Computed values

compound	symmetry	functional	remark	result	measured
Si3Se4	Pbam	DFT (PBEsol)	doubtful: it relaxed to a cell whose proportions differ from the given one's by over 8%	lowest ω_opt(Γ) (< 0 if imaginary) 45.76 cm⁻¹	-
monoclinic lanthanum silver selenide (LaAgSe2)	P2/m	DFT (PBEsol)	-	speed of sound (shear waves, polycrystal) 1.645 km/s; Debye temperature ΘD from the average sound velocity 182.3 K	-
orthorhombic NbInGa intermetallic	Cmcm	r²SCAN+SOC	-	density of electronic states g(E) within roughly 0.2 eV on either side of the Fermi level 0.327 states/eV per atom	-
orthorhombic Hf6TeSe3	Amm2	r²SCAN+rVV10	-	lowest ω_opt(Γ) (< 0 if imaginary) 68.19 cm⁻¹	-
orthorhombic bismuth(III) fluoride (BiF3)	Cmcm	MS2	-	atomic volume 13.7 Å3/atom	BiF3 (Fm-3m): volume 12.09 Å³/atom (295 K, diffraction)
Ga2AlB3N2As4	Cm	DFT (r2SCAN)	-	atomic volume 14.6 Å3/atom	-
rhombohedral Y2OSeF2	R-3m	hybrid DFT (HSE06)	-	calculated lowest direct bandgap 3.851 eV	-
tetragonal RhPdZnAl intermetallic	P4mm	hybrid DFT (HSE06)	without LO-TO splitting	top zone-centre optical mode 335 cm⁻¹	-